According to r2SCAN+D3(BJ)-ATM, yttrium oxytelluride (I4/mmm, No. 139) has a calculated width of the largest electronic gap close to EF of 1.454 eV and a calculated occupied-unoccupied gap of 1.454 eV.
Experimentally, undoped Cu2ZnSiSe4 (orthorhombic, wurtzite-derived, Pmn21) has a band gap of 2.2 eV. At the DFT-PBEsol level, C substituting for Si in Cu2ZnSiSe4 (Pmn21) (1 in 4) shows a calculated width of the largest electronic gap close to EF of 0.332 eV and a calculated occupied-unoccupied gap of 0.332 eV.
According to hybrid DFT (HSE06), Ge-site Sb (site 1 of 2) in YGe2NbO8 (I-4m2, No. 119) (1 out of 6) (remark: doubtful: the run may have ended in a false, metastable or unconverged electronic or spin state) has a calculated width of the largest electronic gap close to EF of 2.157 eV, a total spin moment per cell of 0.500 μ_B and a highest spin moment of any atom of 0.169 μ_B.
At the DSH level, lutetium dititanate (C2/m, No. 12) shows a calculated width of the largest electronic gap close to EF of 7.398 eV and a calculated occupied-unoccupied gap of 7.398 eV.
As measured, ScNbO4 (P2/c) has an optical gap of 4.8 eV (from a fit with excitons, not a Tauc plot, at room temperature, by diffuse reflectance, on a powder). At the hybrid DFT (HSE06) level, Hf substituting for Nb in ScNbO4 (Pnc2) (1 in 4) shows a calculated width of the largest electronic gap close to EF of 4.106 eV, a calculated occupied-unoccupied gap of 0.225 eV, a total spin moment per cell of 1 μ_B and a highest spin moment of any atom of 0.369 μ_B.
According to hybrid DFT (HSE06), In-site Pb (site 2 of 2) in GaIn2P3 (R3, No. 146) (1 out of 16) has a calculated width of the largest electronic gap close to EF of 1.149 eV and a calculated occupied-unoccupied gap of 0.000 eV.
According to hybrid DFT (HSE06), Mg substituting for Na (4-fold site) in Na10SrSn12 (I-43m) (1 in 20) has a calculated width of the largest electronic gap close to EF of 0.843 eV and a calculated occupied-unoccupied gap of 0.000 eV.
According to N12, Se-site Sb (site 7 of 8) in ordered Mg0.375Cd0.25Zn0.375Se (Pm, No. 6) (1 out of 16) (remark: doubtful: the moment doesn't fit the electron count, so bands are partly filled on this k-mesh) has a calculated width of the largest electronic gap close to EF of 0.379 eV and a calculated occupied-unoccupied gap of 0.000 eV.
According to hybrid DFT (HSE06), Sb-site P in SnCdAsSb (I212121, No. 24) (25% P doping) has a calculated width of the largest electronic gap close to EF of 0.204 eV and a calculated occupied-unoccupied gap of 0.204 eV.
At the PBE0+SOC level, a neutral vacant Se site (next to 2 Cd and 2 Hg) in ordered Cd0.75Hg0.25Se0.5Te0.5 (Amm2, No. 38) (simulation box of 32 atoms) shows a calculated width of the largest electronic gap close to EF of 1.915 eV and a calculated occupied-unoccupied gap of 1.915 eV.
According to AM05, a neutral vacant S site (2-fold site) in Sn2CaS4 (Ama2, No. 40) (simulation box of 28 atoms) has a calculated width of the largest electronic gap close to EF of 1.342 eV and a calculated occupied-unoccupied gap of 1.342 eV.
At the vdW-DF2 level, a neutral vacant O site (site 1 of 6) in ordered SrHf0.75Ti0.25O3 (P-1, No. 2) (simulation box of 40 atoms) shows a calculated width of the largest electronic gap close to EF of 2.653 eV and a calculated occupied-unoccupied gap of 0.046 eV.